Calculated properties

GGA-PBEsol gives α-Sn (Fd-3m) a Vickers hardness (empirical estimate) of 3.226 GPa, a longitudinal speed of sound in a polycrystal of 3.518 km/s, a transverse speed of sound in a polycrystal of 1.947 km/s and an elastic Debye temperature of 197.5 K. As measured, it has a Debye temperature of 210 K (gray, calorimetric, low-temperature limit). As measured, Sn (I41/amd) has a longitudinal speed of sound of 3380 m/s (293 K) and a transverse speed of sound of 1670 m/s (298 K, rolled). As measured, Sn (bct, I41/amd) has a Vickers hardness of 5 kgf/mm² (annealed).

LDA predicts that intermetallic NbTa (Pm-3m) has a volume of 17.3 Å³/atom.

PET-OMAD-S (machine-learned potential) gives the lithium iodide LiI (Fm-3m) (remark: without LO-TO splitting) a highest zone-center phonon frequency of 155 cm-1. Measurements on LiI (Fm-3m) find a highest zone-centre phonon of 144 cm⁻¹ (film, far-infrared transmission).

GGA-PBEsol predicts that C54 TiSi<sub>2</sub> ((001) biaxial strain, ε = +2%) has a volume of 14.3 Å³/atom. In the lab, unstrained TiSi2 (Fddd) shows a volume of 14.14 Å³/atom (diffraction).

PET-OMAD-S (machine-learned potential) predicts that B2 YAu (Pm-3m) has a longitudinal speed of sound in a polycrystal of 3.563 km/s, a transverse speed of sound in a polycrystal of 1.799 km/s and an elastic Debye temperature of 213.3 K.

SCAN gives L12 AuCu3 (Pm-3m) a density of states within about 0.2 eV of the Fermi level of 0.265 states/eV per atom.

PET-MAD-S 1.6 (machine-learned potential) gives TaVC2 (P-6m2) a volume of 11.9 Å³/atom.

LDA gives intermetallic CsBi<sub>2</sub> (Fd-3m) (remark: doubtful) a density of states within about 0.2 eV of the Fermi level of 0.323 states/eV per atom.